Task: estimate the r2SCAN+D4 result for CH4 in I-43m (at 0.5 GPa) (remark: doubtful: the pseudopotential, basis or grid may have caused an error).
Answer: cell volume per atom 8.2 A^3/atom

Task: estimate the MACE-MPA-0 (machine-learned potential) result for tetragonal Ca-Mg-Ga-Al compound CaMgGa$_2$Al in I$\bar{4}$m2.
Answer: cell volume per atom 21.4 A^3/atom

Task: estimate the PET-OMat-S (machine-learned potential) result for tetragonal Mg-Nb-Rh compound MgNb$_2$Rh$_3$ in P4/mmm.
Answer: cell volume per atom 15.8 A^3/atom

Q: What does SevenNet-0+D3(BJ) (machine-learned potential) give for monoclinic potassium aurate in C2/m?
A: The cell volume per atom is 17.1 A^3/atom.
Experiment gives KAuO2 (Pmmm) a volume of 15.75 Å³/atom (diffraction).